Computed values

AlBN2 (P-6m2); rev-vdW-DF2; cell volume per atom: 12.4 Å3/atom
1T-TiTe2 (P-3m1); PBE+D3(BJ); cell volume per atom: 25.1 Å3/atom [observed: volume 26.76 Å³/atom (diffraction)]
Mn3Pt (Pm-3m); PET-OMat-S (machine-learned potential) (remark: not the ground state); cell volume per atom: 13.1 Å3/atom
TaW (Cmmm), uniaxial strain ε = +1.5% along [100]; PBEsol; cell volume per atom: 16.6 Å3/atom
LuAlO3 (Cm); PBE; cell volume per atom: 12.0 Å3/atom
InGaSeTe (Fmmm), uniaxial strain ε = +1.5% along [010]; PBEsol; cell volume per atom: 27.0 Å3/atom
PbHg6S7 (R3m); PBE; cell volume per atom: 28.2 Å3/atom
W2Mo2Ru3Rh (Pm), -2.4% uniaxial strain along [100]; PBEsol; cell volume per atom: 14.3 Å3/atom